Task: estimate the PBE+D2 result for monoclinic NiPS₃ [#12] (remark: doubtful: it includes the strain energy of another functional's geometry).
Answer: formation energy from the elements -0.29 eV/atom

Task: estimate the LDA result for B2 TiAl [Pm-3m].
Answer: formation energy from the elements -0.28 eV/atom
In experiments on TiAl (P4/mmm), the formation enthalpy is -72.81 kJ/mol, or -0.3773 eV/atom.

Task: estimate the PBE result for monoclinic SnPbSi₂P₂As₂ [#8] (remark: doubtful: it includes the strain energy of another functional's geometry).
Answer: formation energy from the elements 0.07 eV/atom

Task: estimate the PBE+D3(BJ) result for trigonal LiTi₃O₆ [#164].
Answer: formation energy from the elements -2.80 eV/atom

Q: What does LDA give for rhombohedral SnBi₂Te₄ [#166]?
A: The formation energy from the elements is -0.25 eV/atom.
Experiment gives SnBi2Te4 (R-3m) a formation enthalpy of -170.5 kJ/mol, or -0.2524 eV/atom (298 K, EMF).

Q: What does LDA give for orthorhombic Cs₂PtCl₃F₃ [#42] (remark: doubtful: it includes the strain energy of another functional's geometry)?
A: The formation energy from the elements is -1.89 eV/atom.

Task: estimate the LDA result for tetragonal MnPt₄Ni₃ [#99] (remark: doubtful: it includes the strain energy of another functional's geometry).
Answer: formation energy from the elements -0.08 eV/atom

Q: What does SevenNet-0 (machine-learned potential) give for orthorhombic TiVSi₄ [#38]?
A: The formation energy from the elements is -0.48 eV/atom.

Task: estimate the PBEsol result for Cd3S2Se [P2/m].
Answer: formation energy from the elements -0.52 eV/atom

Q: What does PBE give for trigonal Si₆O [#163]?
A: The formation energy from the elements is 0.27 eV/atom.

Q: What does PBE give for hexagonal Mo₅Ni [#187]?
A: The formation energy from the elements is 0.33 eV/atom.

Q: What does r2SCAN give for orthorhombic CaTeO₄ [#63]?
A: The formation energy from the elements is -1.79 eV/atom.

Task: estimate the PBE result for HfZrO4 [Cmmm] (remark: doubtful: it includes the strain energy of another functional's geometry).
Answer: formation energy from the elements -3.48 eV/atom

Q: What does PBE+U give for CaFeB3O7 [Cmme]?
A: The formation energy from the elements is -2.76 eV/atom.

Q: What does MACE-MPA-0 (machine-learned potential) give for orthorhombic La₂Ag₃Pd₃Al₄ [#38]?
A: The formation energy from the elements is -0.62 eV/atom.

Task: estimate the WC result for trigonal PbSiGe₂ [#156] (remark: doubtful: it includes the strain energy of another functional's geometry).
Answer: formation energy from the elements 0.24 eV/atom